According to PBEsol, a freestanding sheet of TlBr (thallium bromide) has an E_vac − E_CBM of 2.5 eV.
According to MACE-MPA-0 (machine-learned potential), Na2H4NiSe2O10 in P-1 has an average volume per atom of 11 A^3/atom.
At the PBEsol level, La2SSe2 in P-6m2 shows an electron effective mass of 0.91 mₑ.
According to r2SCAN, PdCoOS in R3m has an avg. Fermi velocity v_F of 4.058 10⁵ m/s.
At the r2SCAN level, Ba2TiSnO6 (barium titanium tin oxide) in P4/mmm (-2% (110) biaxial strain) (remark: doubtful) shows a hole effective mass (harmonic mean over directions) of 1.158 mₑ.
At the PBEsol level, MnFePd6 intermetallic in P4/mmm (+0.75% (001) biaxial strain) shows a unit-cell parameter a of 5.467 Å, a cell length c of 3.801 Å, a crystal density of 10.95 g/cm³, a mean NN distance of 2.704 Å, a minimum first-shell coordination distance d_min of Mn of 2.724 Å and a largest Mn–ligand distance in the first coordination shell of 2.733 Å.
According to PBEsol, NaP (sodium phosphide) in P4/mmm has a B_0 of 52 GPa.
According to PBE, Hg4SeSTe2 in P4/mmm has a density of electronic states g(E) within roughly 0.2 eV on either side of the Fermi level of 0.541 states/eV per atom.
According to PBE, cubic SrTiO3 in Pm-3m (-1.6% uniaxial strain along [111]) has an average volume per atom of 12 A^3/atom. Experiment gives unstrained SrTiO3 (Pm-3m) a volume of 11.91 Å³/atom (diffraction).
According to PBE+D4, Cu6NBr3 in Fm-3m has an electron effective mass of 0.29 mₑ.
At the PBEsol level, CdZn5S3Se3 in Cm (-1.5% (001) biaxial strain) shows an average volume per atom of 21 A^3/atom.
At the r2SCAN level, AlB2-type VB2 in P6/mmm shows a crystal density of 5.168 g/cm³, a mean NN distance of 1.914 Å, a unit-cell parameter a of 2.987 Å, a cell length c of 3.017 Å and a ⟨d⟩ from the V site to its 12 NNs of 2.291 Å. Experiment gives it a density of 5.1 g/cm³ (hexagonal, theoretical density) and a = 3, c = 3.06 Å (C32).
At the SevenNet-0 (machine-learned potential) level, GaBP2 in R3m shows an average volume per atom of 16 A^3/atom.
At the PBEsol level, a freestanding sheet of V2MoO8 (vanadium molybdenum oxide) (uniaxially strained by +1% along a shortest lattice vector, transverse dimensions unchanged) (remark: doubtful) shows an E_vac − E_CBM of 7.2 eV.
According to LDA, Si2GeO6 in C222 (+2% (010) biaxial strain, out-of-plane dimension fixed) has a strain energy per atom of 9.610 meV atom⁻¹ and a half-trace of the in-plane stress tensor (compression negative) of 5.526 GPa.
According to r2SCAN, TaWSi2 in Pmmm (at 3 GPa) has a density of electronic states g(E) within roughly 0.2 eV on either side of the Fermi level of 0.476 states/eV per atom and an avg. Fermi velocity v_F of 7.209 10⁵ m/s.
At the PBE+U level, YAl2 intermetallic in Fd-3m shows an average volume per atom of 20 A^3/atom.
At the MACE-MPA-0 (machine-learned potential) level, SnSiO4 in Pc shows a B_0 of 38 GPa.
At the PBEsol level, In3GaPAs3 in Pmm2 shows an average volume per atom of 26 A^3/atom.
According to PET-OMat-S (machine-learned potential), a freestanding sheet of In2Ga2SSe3 (in-plane strain: -1.5%, biaxial) has a strain energy per atom of 3.557 meV atom⁻¹ and an average in-plane stress (tensile positive) of -1.192 N/m.
According to PBEsol, HfZrTi2Si4 (hafnium zirconium titanium silicide) in Pm (+3.6% (001) biaxial strain, out-of-plane dimension fixed) has a mean NN distance of 2.596 Å, a minimum first-shell coordination distance d_min of Hf of 2.713 Å and a largest Hf–ligand distance in the first coordination shell of 2.856 Å.
According to PET-OMAD-S (machine-learned potential), Ba2ZrTiO6 (barium zirconium titanium oxide) in P4mm (-1% (110) biaxial strain) has an average volume per atom of 14 A^3/atom.
At the PET-OMat-S (machine-learned potential) level, PdFe3 in Fm-3m shows an E_form of 0.1 eV per atom.
At the PBEsol level, ScTiGa2 in Pmm2 shows a crystal density of 5.434 g/cm³, a mean NN distance of 2.766 Å, a unit-cell parameter a of 2.928 Å, a cell parameter along the b axis of 4.395 Å, a cell length c of 5.516 Å and a ⟨d⟩ from the Ti site to its 12 NNs of 2.903 Å.
According to RPBE, Cu in Fm-3m has a B_0 of 119 GPa. Measurements on it find a bulk modulus of 140 GPa (cold-drawn).
At the PBEsol level, Fe3CoPt3Ni intermetallic in P2/m shows a unit-cell parameter a of 4.511 Å, a cell parameter along the b axis of 2.648 Å, a cell length c of 8.663 Å, a crystal density of 14.21 g/cm³, a mean NN distance of 2.564 Å and a β (conventional cell) of 100.7 °.
At the WC level, W3VO8 (tungsten vanadium oxide) in C2/m shows a density of electronic states g(E) within roughly 0.4 eV on either side of the Fermi level of 0.436 states/eV per atom.
According to LDA, cubic PbTiO3 in Pm-3m has a calculated band gap E_g of 1.6 eV.
According to PET-OMat-S (machine-learned potential), Ca3BN3 in P4/mmm (+0.75% [100] uniaxial strain) has an average volume per atom of 15 A^3/atom. Experiment gives unstrained Ca3BN3 (P4/mmm) a volume of 14.78 Å³/atom (diffraction).
At the PBE+D3(BJ) level, 2H-WSSe in P63mc (+2% biaxial strain in the (0001) plane) shows a unit-cell parameter a of 3.279 Å, a cell length c of 12.35 Å, a crystal density of 8.512 g/cm³, a mean NN distance of 2.465 Å, a minimum first-shell coordination distance d_min of S of 2.426 Å and a largest S–ligand distance in the first coordination shell of 2.426 Å.
At the PBEsol level, Li2SrSnS4 (lithium strontium tin sulfide) in I-42m (ε = +2.4% along [100], all other strain components zero) (remark: without LO-TO splitting) shows a maximum zone-center phonon frequency (no LO-TO splitting) of 366 1/cm.
According to MACE-MPA-0 (machine-learned potential), Sr2ScNbO6 (strontium scandium niobium oxide) in P4/mmm (remark: without LO-TO splitting) has a maximum zone-center phonon frequency (no LO-TO splitting) of 759 1/cm.